| Formula | Symmetry | System | Method | Remark | Result | measured |
|---|---|---|---|---|---|---|
| In2GaAs3 | P3m1 | - | PBEsol+D3 | doubtful: it includes the strain energy of another functional's geometry | heat of formation -0.22 eV per atom | - |
| Ti2MgSrO6 | Fm-3m, cubic | - | RPBE | doubtful | orientationally averaged effective hole mass (harmonic average) 1.346 m_0 | - |
| CoFeMo4B4 | P4/m, tetragonal | - | r2SCAN+rVV10 | - | density of electronic states g(E) within roughly 0.2 eV on either side of the Fermi level 0.503 states/eV per atom; DOS spin polarization near E_F -7.66 %; maximum atom-resolved spin moment 2.298 μ_B | - |
| ZnCuH3 | Pm-3m, cubic | at 12 GPa | r2SCAN+D3(BJ) | - | density of states at the Fermi level 0.168 states/eV per atom | - |
| B2 CuPd | - | - | WC | doubtful | density of electronic states g(E) within roughly 0.2 eV on either side of the Fermi level 0.649 states/eV per atom | - |
| Li2Y2Mn3O10 | I4/mmm | - | r²SCAN | - | total magnetic moment per atom 0.53 μB/atom | - |
| Zr4Nb2CN5 | P-3m1 | - | MACE-MPA-0 (machine-learned potential) | without LO-TO splitting | highest Γ-point phonon frequency 652 cm⁻¹ | - |
| TlPbI3 | Pm-3m | on the lattice of CsPbI3 | PBE | - | calculated direct band gap 1.508 eV | unstrained TlPbI3 (Cmcm): band gap = 2.25 eV (single crystal) |
| WMoS3Se | P3m1 | - | PBE+D3(BJ) | - | lattice parameter a 3.182 Å; unit-cell parameter c 24.55 Å; density 7.020 g/cm³; mean NN distance 2.426 Å; minimum distance from W to its nearest neighbors 2.406 Å; longest W–X distance (X = first-shell neighbor) 2.526 Å | - |
| ZrO2 | P42/nmc, tetragonal | - | rigid-ion Morse (force field) | doubtful | mean atomic volume 11.0 Å³ per atom | volume = 11.16 Å³/atom (diffraction) |
| SrZrO3 | Pnma | -0.75% uniaxial strain along [010] | PET-OMat-S+D3(BJ) (machine-learned potential) | - | mean atomic volume 13.8 Å³ per atom | unstrained SrZrO3 (Pnma): volume = 13.79 Å³/atom (diffraction) |
| TaAsBr | P-3m1, trigonal | on the lattice of TaPBr | PBE+D3(BJ) | - | mean NN distance 2.613 Å; mean distance between the arsenic site and the 6 closest atoms 2.707 Å | - |
| 2H-WSe2 | - | +1% biaxial strain in the (0001) plane | PBE+D3(BJ) | - | lattice parameter a 3.314 Å; unit-cell parameter c 12.74 Å; density 9.370 g/cm³; mean NN distance 2.542 Å; minimum distance from W to its nearest neighbors 2.542 Å; longest W–X distance (X = first-shell neighbor) 2.542 Å | unstrained WSe2 (hexagonal, P63/mmc): a = 3.28, c = 12.98 Å, density = 9.2 g/cm³ (298 K) |
| Co2MoVSi2 | P-4m2, tetragonal | at 4.5 GPa | PBE | - | mean atomic volume 13.4 Å³ per atom | - |
| SnZrHfO6 | P3m1, trigonal | at 10 GPa | PBEsol | - | calculated bandgap 2.82 eV | - |
| bcc W | - | - | PBEsol | - | density of electronic states g(E) within roughly 0.2 eV on either side of the Fermi level 0.466 states/eV per atom; Fermi-surface average of v_F 8.046 10⁵ m/s | - |
| Hg5CdTe6 | C2, monoclinic | +1% biaxial strain in the (001) plane | HSE06@PBE | - | calculated bandgap 1.06 eV | - |
| hcp La | - | - | PBEsol | - | density of electronic states g(E) within roughly 0.2 eV on either side of the Fermi level 1.752 states/eV per atom | - |
| Cu2NF | P-4m2, tetragonal | at 5 GPa | PBE+D3(BJ) | - | density of electronic states g(E) within roughly 0.2 eV on either side of the Fermi level 0.307 states/eV per atom; Fermi-surface average of v_F 3.653 10⁵ m/s | - |
| Zn4CdS5 | I-4m2 | - | PBEsol | - | mean atomic volume 20.3 Å³ per atom | - |
| chalcopyrite CuAlS2 | I-42d | on the lattice of CuGaS2 | PBEsol0 | - | calculated bandgap 3.70 eV | unstrained CuAlS2 (chalcopyrite, I-42d): band gap = 3.46 eV |
| Zn3Cd2Se2Te3 | Cm, monoclinic | - | r²SCAN | - | mean distance between the zinc site and the 4 closest atoms 2.596 Å | - |
| ReMoSe4 | - | two-dimensional crystal, -1.5% biaxial strain in its plane | PET-OMat-S (machine-learned potential) | - | ΔE vs. the undeformed cell 3.934 meV atom⁻¹; mean in-plane stress (σ_xx + σ_yy)/2 (negative in compression) -1.380 N/m | - |
| MoReS4 | R3m | at 1.5 GPa | rev-vdW-DF2 | - | density of electronic states g(E) within roughly 0.2 eV on either side of the Fermi level 0.645 states/eV per atom | - |
| MoWGeSi3 | Pm, monoclinic | +2% biaxial strain in the (001) plane, other dimensions held | PBEsol | - | density of electronic states g(E) within roughly 0.4 eV on either side of the Fermi level 0.158 states/eV per atom; ΔE vs. the undeformed cell 16.72 meV atom⁻¹; average of the two in-plane principal stresses (tension taken as positive) 9.484 GPa | - |
| Na3BrI2 | P-3m1, trigonal | - | PBEsol | - | calculated bandgap 3.34 eV | - |
| Cd4PbS4Se | I-4m2, tetragonal | +1.5% biaxial strain in the (100) plane | SevenNet-l3i5+D3(BJ) (machine-learned potential) | - | mean atomic volume 28.2 Å³ per atom | - |
| cubic TaSrO3 | - | - | PET-OMAD-S (machine-learned potential) | - | softest optical mode frequency at q = 0 (negative if unstable) 59.87 cm⁻¹ | - |
| PtFe2B2 | Cmcm, orthorhombic | - | PBE | - | heat of formation -0.27 eV per atom | - |
| Si3N4 | P63/m, hexagonal | at 20 GPa, started as P63 | GFN1-xTB (tight binding) | - | mean atomic volume 10.4 Å³ per atom | Si3N4 (P63/m) at ambient pressure: volume = 10.42 Å³/atom (diffraction) |
| Al4Y3N7 | C2/m, monoclinic | - | PET-OMat-S (machine-learned potential) | - | K_0 151 GPa | - |
| Sn3Ti2O10 | P-421m, tetragonal | - | rigid-ion Morse (force field) | - | VRH shear modulus G 122.3 GPa; Young's modulus E in the Hill approximation 308.5 GPa; E − E(Cmm2 ordering) 4.209 meV atom⁻¹; Poisson's ratio (Voigt–Reuss–Hill average) 0.261; longitudinal wave velocity of the polycrystalline aggregate 7.972 km/s; transverse elastic wave velocity in the polycrystal 4.532 km/s | - |